Calculated properties

According to rev-vdW-DF2, PbCdZn$_2$O$_4$ (#99) has a ΔH$_f$ of -1.04 eV per atom.

At the DFT (PBEsol) level, SnTiSr$_2$O$_6$ (#87) (remark: doubtful: it includes the strain energy of another functional's geometry) shows a ΔH$_f$ of -2.77 eV per atom.

At the DFT (PBE) level, Cd$_3$B$_2$Ge$_3$C$_2$ (#187) shows a ΔH$_f$ of 0.88 eV per atom.

According to SCAN, ReMoS$_3$Se (#25) (remark: doubtful: it includes the strain energy of another functional's geometry) has a ΔH$_f$ of -0.55 eV per atom.

According to PBE+U, V$_3$LaLiO$_8$ (#143) has a ΔH$_f$ of -2.77 eV per atom.

According to DFT (PBE), gallium orthovanadate (GaVO$_4$) (#65) has a ΔH$_f$ of -2.01 eV per atom.

At the MACE-MPA-0 (machine-learned potential) level, ZnCd$_2$NiSe$_4$ (#6) shows a ΔH$_f$ of -0.44 eV per atom.

At the SevenNet-l3i5+D3(BJ) (machine-learned potential) level, ordered Ba₀.₅Ca₀.₅TiO₃ (Imm2, #44) shows a ΔH$_f$ of -3.17 eV per atom.

According to DFT (PBE), BaSrRuTiO6 (P42/mmc) has a ΔH$_f$ of -2.45 eV per atom.

According to PET-MAD-S 1.6 (machine-learned potential), GeBi$_2$Se$_2$Te$_2$ (#119) has a ΔH$_f$ of -0.12 eV per atom.

According to PET-OMat-S (machine-learned potential), MoW$_5$NbTa (#160) has a ΔH$_f$ of -0.06 eV per atom.

In the lab, Sn4Pd (Ccce) shows a formation enthalpy of -135 kJ/mol. According to PET-MAD-S 1.6 (machine-learned potential), Sn$_4$Pd (#68) has a ΔH$_f$ of -0.15 eV per atom.

At the DFT (PBEsol) level, Hf$_2$SrBaO$_6$ (#65) (remark: doubtful) shows a ΔH$_f$ of -3.50 eV per atom.

When LaAlO3 (perovskite, R-3c) is measured, the formation enthalpy is -1801.6 kJ/mol (298 K). According to PBE+D3(BJ), lanthanum aluminium oxide (LaAlO$_3$) (#156) has a ΔH$_f$ of -2.84 eV per atom.

According to DFT (LDA), AgRb$_5$Se$_3$ (#189) (remark: doubtful: it includes the strain energy of another functional's geometry) has a ΔH$_f$ of -0.81 eV per atom.

At the PET-OMAD-S (machine-learned potential) level, yttrium monotelluride (YTe) (#187) shows a ΔH$_f$ of -1.41 eV per atom.